{"compound": "Sr19YAg8Zn4", "space_group": "No. 8", "method": "vdW-DF-cx", "density of states within about 0.4 eV of the Fermi energy [states/eV per atom]": 0.851}
{"compound": "Y2Pt9Sb", "space_group": "P4/mmm", "system": "Zr substituting for Y, 1 in 4", "method": "r2SCAN", "substitutional energy [eV]": -0.23}
{"compound": "Cd2OSe(100)", "space_group": "No. 36", "system": "t_film = 7.5 Å", "method": "PBEsol", "electron affinity [eV]": 4.65}
{"compound": "CuFeBr3I", "space_group": "No. 1", "method": "r2SCAN", "largest single-site spin moment (m_max) [μ_B]": 3.755}
{"compound": "Sr2MgBi2", "space_group": "Cmc21", "method": "PET-OMat-S (machine-learned potential)", "Hill shear modulus [GPa]": 15.04, "aggregate Young's modulus Y (VRH) [GPa]": 37.84, "ν_VRH": 0.258, "polycrystalline longitudinal sound velocity [km s⁻¹]": 2.869, "transverse acoustic velocity vT in polycrystalline form [km s⁻¹]": 1.638, "elastic Debye temperature θD [K]": 163.2}
{"compound": "MgZn3S2Te2", "space_group": "No. 6", "system": "phosphorus-on-sulfur substitution (next to 1 Mg and 3 Zn), 1 out of 8", "method": "r2SCAN", "lattice constant a [angstrom]": 6.703, "lattice parameter b [angstrom]": 3.999, "lattice constant c [angstrom]": 7.363, "average distance from the dopant site to its 4 nearest neighbors [angstrom]": 2.337, "relative change in volume per atom [%]": -0.232}
{"compound": "RhPd5(010)", "space_group": "No. 65", "system": "t_film = 17.4 Å", "method": "r2SCAN", "⟨dNN⟩ [angstrom]": 2.724, "vertical distance between the film's topmost and bottommost nuclei [angstrom]": 15.47, "minimum interatomic distance [angstrom]": 2.712}
{"compound": "Hf3Zr5O4", "space_group": "No. 44", "method": "r2SCAN+D3(BJ)-ATM", "density of states within about 0.4 eV of the Fermi energy [states/eV per atom]": 0.476, "mixing enthalpy with respect to P42/mnm Zr2O and P42/mnm Hf2O [meV per atom]": 0.258}
{"compound": "FeCo2Ni(110)", "space_group": "No. 99", "system": "t_film = 7.0 Å", "method": "BEEF-vdW", "remark": "doubtful: it includes the strain energy of another functional's geometry", "surface formation energy [J m⁻²]": 2.40}
{"compound": "Ag2SbAsSe2", "space_group": "No. 31", "method": "r2SCAN", "formation energy [eV atom⁻¹]": -0.12}
{"compound": "Sn5S6Se4", "space_group": "No. 12", "system": "two-dimensional (2D) nanosheet, layer count 2", "method": "HISS", "calculated Eg (direct) [eV]": 2.091, "measured": "bulk SnS1.2Se0.8 (alloy, P-3m1): optical gap 1.71 eV (300 K, piezoreflectance)"}
{"compound": "Hg2Zn3S4Se", "space_group": "No. 119", "system": "neutral zinc antisite on the mercury site, pure-element reservoirs, 30-atom supercell", "method": "optB88-vdW", "remark": "doubtful: it includes the strain energy of another functional's geometry", "E_f [eV]": -1.28}
{"compound": "TiZnBi", "system": "(001) surface slab, approximately 14 Å in thickness, {001}-oriented in the parent tetragonal frame, antimony in place of the outermost bismuth", "method": "PBEsol", "density of states within about 0.2 eV of the Fermi energy [states/eV per atom]": 0.631}
{"compound": "FeRh4ZnPb2", "space_group": "No. 123", "method": "r2SCAN", "net magnetic moment μ [μB/atom]": 0.52}
{"compound": "In2GaP3", "space_group": "No. 31", "system": "neutral phosphorus antisite on the indium site (site 1 of 2), pure-element reservoirs, 24-atom supercell", "method": "TM", "remark": "doubtful: it includes the strain energy of another functional's geometry", "E_f [eV]": 2.28}
{"compound": "Cu2MoCl6", "space_group": "No. 146", "method": "r2SCAN+D3(BJ)", "calculated E_gap [eV]": 0.00}
{"compound": "Co8Ge", "space_group": "No. 139", "system": "neutral hydrogen interstitial, 27-atom supercell, Co-rich conditions", "method": "PBEsol", "E_f [eV]": -0.12}
{"compound": "NiS2(100)", "space_group": "No. 58", "system": "t_film = 18.1 Å", "method": "SOGGA", "remark": "doubtful: it includes the strain energy of another functional's geometry", "surface formation energy [J m⁻²]": 0.75}
{"compound": "Zr3AlC2 MAX phase", "system": "scandium-on-zirconium substitution (3-fold site), 4.17% Sc doping", "method": "r2SCAN", "lattice constant a [angstrom]": 3.334, "lattice constant c [angstrom]": 19.95, "average distance from the dopant site to its 3 nearest neighbors [angstrom]": 2.289, "relative change in volume per atom [%]": 0.011}
{"compound": "Pd4GeSe8", "space_group": "No. 166", "system": "neutral palladium vacancy (site 2 of 2), simulation box of 26 atoms", "method": "r2SCAN", "density of states within about 0.4 eV of the Fermi energy [states/eV per atom]": 0.434}
{"compound": "RuCu3Al6", "space_group": "No. 156", "method": "HSE06", "density of states within about 0.4 eV of the Fermi energy [states/eV per atom]": 0.180}
{"compound": "Al2B2P3As", "space_group": "P3m1", "method": "PET-MAD-S 1.6 (machine-learned potential)", "lowest Γ-point phonon frequency excluding acoustic modes (imaginary reported as negative) [1/cm]": 74.43}
{"compound": "Ca2Pd3Sb", "space_group": "P63/mmc", "system": "Sn substituting for Sb, 1 in 6", "method": "SOGGA", "remark": "doubtful: it includes the strain energy of another functional's geometry", "substitutional energy [eV]": 0.24}
{"compound": "GeP", "space_group": "R3m", "system": "sheet, 3 layers", "method": "rVV10", "remark": "doubtful", "electron affinity [eV]": 4.88}